## rock-salt ZnS (Fm-3m)
GGA-PBEsol results
remark: doubtful
electronic DOS in a window of about ±0.2 eV centered on the Fermi energy: 0.135 states/eV per atom

## VSn₂Se₆ (P3̄m1), +2.25% shear strain between [1-100] and [0001]
PBE+D3(BJ) results
total magnetic moment per atom: 0.13 μ_B/atom

## distrontium rhodate (I4/mmm), at 9 GPa
GGA-PBE results
volumetric strain: -6.039 %

## TiWRu₃Ni₃ (Pmm2)
GGA-PBE results
V/N: 13.2 Å³/atom

## Ba₄BiSb (I4mm), -3% biaxial strain in the (001) plane
TPSS results
remark: doubtful
electronic DOS in a window of about ±0.2 eV centered on the Fermi energy: 0.693 states/eV per atom

## alpha-MgCl2 (R-3m)
GLLB-SC results
calculated bandgap: 9.47 eV
experiment: band gap 9.2 eV

## zinc metasilicate (R32), +4.5% uniaxial strain along [11-20]
GGA-PBEsol results
calculated minimum direct energy gap: 3.357 eV

## SbFeCTe (Pmn2₁)
revPBE results
total magnetic moment per atom: 0.00 μ_B/atom

## double perovskite Ba₂CoWO₆, +0.75% biaxial strain in the (001) plane
GGA-PBEsol results
electronic DOS in a window of about ±0.2 eV centered on the Fermi energy: 0.461 states/eV per atom
spin polarization around the Fermi energy: -99.92 %
highest spin moment of any atom: 2.588 μB
strain energy: 0.612 meV per atom
avg. in-plane stress (+ = tension): 1.233 GPa
experiment: Ba2CoWO6 (Fm-3m): ordered moment 2 μB (for Co, at 2 K, by neutron diffraction, on a powder)

## CrPdOSe (Pm), +1.6% uniaxial strain along [001], other dimensions held
SevenNet-0 (machine-learned potential) results
remark: doubtful: it relaxed to a cell whose proportions differ from the given one's by over 8%
strain energy: 3.019 meV per atom
tension-positive uniaxial stress: 3.811 GPa

## ordered Zr₀.₅Ti₀.₅O₂ (Pmmm), +2% uniaxial strain along [001]
GGA-PBE results
V/N: 12.1 Å³/atom

## Sr₂MnO₃Cl (P4/nmm), spins alternating (100) planes
GGA-PBEsol results
total magnetic moment per atom: 0.00 μ_B/atom

## VPbS₂ (P6₃/mmc)
GGA-PBEsol results
calculated bandgap: 0.00 eV

## chalcopyrite magnesium silicon nitride (I4̄2d), +1.6% uniaxial strain along [001], other dimensions held
vdW-DF-cx results
calculated minimum direct energy gap: 3.692 eV
experiment: MgSiN2 (Pna21): smallest direct gap 6.35 eV (film, optical transmittance)

## pyrochlore Pb2Ta2O7 (Fd-3m)
HSEsol results
calculated bandgap: 2.50 eV

## ordered Cd₀.₅Zn₀.₅O (P4̄m2), -1.2% biaxial strain in the (001) plane
GGA-PBEsol results
frequency of the lowest Γ-point optical mode (negative values denote imaginary frequencies): 89.64 cm⁻¹

## defect chalcopyrite mercury selenogallate, -1.5% uniaxial strain along [001]
LDA results
harmonic average of the effective mass of holes over crystal directions: 0.200 mₑ

## HfTiN₂O (Cm), +2.25% shear strain between [100] and [010]
GGA-PBEsol results
remark: doubtful: the cells may differ in a second way, such as a distortion that only some of them made, so their differences needn't come from the stated change
harmonic average of the effective mass of holes over crystal directions: 0.843 mₑ
strain energy: 1.075 meV per atom

## TaSi2CGe2 (P3m1)
GGA-PBE results
electronic DOS in a window of about ±0.4 eV centered on the Fermi energy: 0.378 states/eV per atom

## MgAu₄Sn (F4̄3m)
rSCAN results
remark: doubtful: it includes the strain energy of another functional's geometry
E_f: -0.11 eV atom⁻¹

## Chevrel-phase BaMo₆S₈, -1.5% biaxial strain in the (0001) plane
r²SCAN results
electronic DOS in a window of about ±0.4 eV centered on the Fermi energy: 0.466 states/eV per atom
strain energy: 3.418 meV per atom
avg. in-plane stress (+ = tension): -1.887 GPa

## LuGaO₃ (P6₃/mmc), -0.5% biaxial strain in the (0001) plane
LDA results
calculated bandgap: 2.35 eV

## Sr₂CaTi₂O₇ (I4mm), +0.75% biaxial strain in the (100) plane
PET-MAD-S 1.6 (machine-learned potential) results
V/N: 12.7 Å³/atom

## MnFeNi₂P₂ (Pmn2₁)
GGA-PBEsol results
a-axis length: 3.467 Å
lattice parameter b: 5.536 Å
lattice parameter c: 6.657 Å
density ρ: 7.540 g/cm3
nearest-neighbor distance averaged over all atoms: 2.192 Å
minimum first-shell coordination distance d_min of Mn: 2.259 Å